Computed values

| Formula | Symmetry | System | Method | Remark | Result | observed |
|---|---|---|---|---|---|---|
| ordered Mg₀.₅Zn₀.₅Te | P4/mmm, #123 | - | optB88-vdW | - | cell volume per atom 25.4 Å³ per atom | - |
| C₂Ge₂Si₃Sn | Cmm2, #35 | - | GFN1-xTB (tight binding) | - | cell volume per atom 16.3 Å³ per atom | - |
| As₂Nb₃P₂Ta | Cm, #8 | +2.25% biaxial strain parallel to (010), zero out-of-plane strain | PET-OMat-S (machine-learned potential) | - | ΔE vs. the undeformed cell 19.62 meV/atom; ⟨σ_∥⟩ (tension positive) 7.814 GPa | - |
| Co2Pt2GaGe | P-6m2 | - | PBEsol | - | E_form -0.22 eV atom⁻¹ | - |
| lithium bismuth chloride (LiBiCl₄) | - | nanosheet | HSE06 | - | CBM depth below vacuum 4.23 eV | - |
| cesium barium iodide (CsBaI₃) | Pnma, #62 | - | PBE0@PBE | - | calculated bandgap energy 5.43 eV | - |
| strontium lead hafnium oxide (SrPbHf₂O₆) | Pmm2, #25 | - | PBE0@PBE | - | calculated bandgap energy 5.60 eV | - |
| zirconium tin sulfide (ZrSnS₄) | - | nanosheet, -1% in-plane uniaxial strain perpendicular to the shortest lattice vector | LDA | - | ΔE vs. the undeformed cell 0.789 meV/atom; 2D uniaxial stress σ (positive in tension) -0.579 N/m | - |
| nickel thiophosphate | - | nanosheet, in-plane ε_xx = ε_yy = +4.5% | optB88-vdW | doubtful | density of electronic states g(E) within roughly 0.2 eV on either side of the Fermi level 0.817 states/eV per atom; ΔE vs. the undeformed cell 39.86 meV/atom; average in-plane stress σ_2D (+ tensile, − compressive) 4.324 N/m | - |
| wurtzite AlSb | P63mc | +1.5% shear strain between [1-100] and [0001] | PBEsol | doubtful | average high-frequency dielectric constant 11.74 | unstrained AlSb (cubic, F-43m): electronic permittivity = 10 |
| Ge₂SiSn₃ | P3m1, #156 | - | PBEsol | doubtful: it includes the strain energy of another functional's geometry | E_form 0.08 eV atom⁻¹ | - |
| high quartz (silicon dioxide) | - | +0.8% (10-10) biaxial strain | PBE | - | cell volume per atom 14.1 Å³ per atom | unstrained SiO2 (P6222): volume = 13.23 Å³/atom (diffraction) |
| C₄Ge₄Pb₃Si₅ | Pm, #6 | - | PBEsol | - | cell volume per atom 17.4 Å³ per atom | - |
| La2ScInO6 | P4/mmm | - | PET-OMat-S (machine-learned potential) | without LO-TO splitting | ω_max(Γ) 728 cm-1 | - |
| ordered Ge₀.₇₅Si₀.₂₅O₂ | C2, #5 | - | r2SCAN | - | electron band mass 0.49 m₀ | - |
| Ag3CdNiSe4 | P-43m | - | PBEsol | - | density of electronic states g(E) within roughly 0.2 eV on either side of the Fermi level 0.742 states/eV per atom; spin polarisation in the vicinity of the Fermi level 1.87 %; maximum atom-resolved spin moment 0.618 Bohr magnetons | - |